Simulation summary

Compound, Symmetry, System, Method, Remark, Result, lab value
rhombohedral TaSe₂ (tantalum diselenide), "R3̄m, No. 166", -, HISS, -, calculated energy gap 0.00 eV, "TaSe2 (phase not stated): band gap = 0 eV (a metal, no gap)"
TiSiC2, P-4m2, at 15 GPa, PBEsol, -, lowest zone-center optical phonon frequency (negative if imaginary) 245.8 cm-1, -
A15 Nb₃In, -, -, MS-B86bl, -, electronic DOS in a window of about ±0.2 eV centered on the Fermi energy 1.511 states/eV per atom, -
CrMo3Ru2, R-3m, "+2.4% biaxial strain in the (11-20) plane, other dimensions held", HSE06, -, energy relative to the unstrained structure 30.38 meV per atom; ⟨σ∥⟩ (tension positive) 13.39 GPa, -
cubic Ba₂LuNbO₆, "Fm3̄m, No. 225", -, r²SCAN, doubtful: two programs disagree under PBEsol, lowest zone-center optical phonon frequency (negative if imaginary) -25.95 cm-1, -
orthorhombic H₅NCl₂, "Imm2, No. 44", -, r2SCAN+D3(BJ), -, CBM effective mass 0.46 mₑ, -
hexagonal tungsten disilicide, "P6₂22, No. 180", -1% uniaxial strain along [1-100], r2SCAN+rVV10+SOC, doubtful: the gap is so narrow that the bands may be crossed or inverted, calculated energy gap 0.12 eV, "WSi2 (hexagonal, P6222): band gap = 0.4 eV (film, from temperature dependence of resistivity, resistivity versus temperature)"
CaAl2SnO6, R3, -, HSE06+BSE, -, index of refraction n at a wavelength of 589 nm accounting for electron-hole attraction 2.037, -
trigonal Ba₃CaFeRuO₉, "P3m1, No. 156", -, r²SCAN, -, density 6.134 g/cc; mean nearest-neighbour (NN) spacing 2.096 Å; unit cell dimension a 5.752 Å; unit cell dimension c 7.115 Å; mean interatomic distance between ruthenium and its 6 nearest neighbouring atoms 1.975 Å; mean interatomic distance between iron and its 6 nearest neighbouring atoms 1.894 Å, -
tetragonal In₂AlGaTe₄, "I4̄2m, No. 121", -, BEEF-vdW, -, mean atomic volume 32.8 Å³ per atom, -
Li2RaSiS4, I-42m, -, PET-MAD-S 1.6 (machine-learned potential), -, mean atomic volume 23.4 Å³ per atom, -
orthorhombic Ti₃Te, "Cmcm, No. 63", -, optB88-vdW, -, electronic DOS in a window of about ±0.2 eV centered on the Fermi energy 0.953 states/eV per atom, -
Al2PSb, R3m, -, r²SCAN, -, mean atomic volume 24.8 Å³ per atom, -
HfZrO4, I-4m2, at 7.5 GPa, HSE06, -, calculated energy gap 5.52 eV, -
NaTaF6, Fm-3m, -, HSE06, -, incompressibility 24 GPa, bulk modulus = 14.47 GPa (high-pressure powder diffraction)
tetragonal MgMo₂Rh₃, "P4/mmm, No. 123", -, optB88-vdW, doubtful: it includes the strain energy of another functional's geometry, E_f -0.29 eV atom⁻¹, -
tetragonal V₅Mo₂, "I4/mmm, No. 139", at 10 GPa, HSE03, -, mean atomic volume 13.1 Å³ per atom, -
monoclinic KTlS, "P2₁/m, No. 11", -, LDA, -, lowest zone-center optical phonon frequency (negative if imaginary) 48.26 cm-1, -
8H-ZnS, P63mc, -2.4% biaxial strain in the (10-10) plane, HSE06, without LO-TO splitting, highest phonon wavenumber at q = 0 (without LO–TO splitting) 355 cm-1, "unstrained ZnS (F-43m): highest zone-centre phonon = 277.5 cm⁻¹ (16 K, Raman scattering)"
rhombohedral In₂GaAlP₄, "R3m, No. 160", -, r²SCAN, -, E_f -0.47 eV atom⁻¹, -
orthorhombic TlInZnSiTe₄, "I222, No. 23", +0.5% uniaxial strain along [100], PBEsol, -, energy relative to the unstrained structure 0.123 meV per atom; uniaxial normal stress (compression negative) 0.276 GPa, -
tetragonal TiRu₄Al₃, "I4/mmm, No. 139", -, r²SCAN, without LO-TO splitting, highest phonon wavenumber at q = 0 (without LO–TO splitting) 353 cm-1, -
cubic MgScIrRh, "F4̄3m, No. 216", -, RPA@r2SCAN, -, E_f -0.76 eV atom⁻¹, -
rhombohedral BaPt₃, "R3̄m, No. 166", -1.5% uniaxial strain along [11-20], BEEF-vdW, -, electronic DOS in a window of about ±0.2 eV centered on the Fermi energy 0.609 states/eV per atom; Fermi velocity averaged over the Fermi surface 5.306 10⁵ m/s; energy relative to the unstrained structure 3.219 meV per atom; uniaxial normal stress (compression negative) -2.709 GPa, -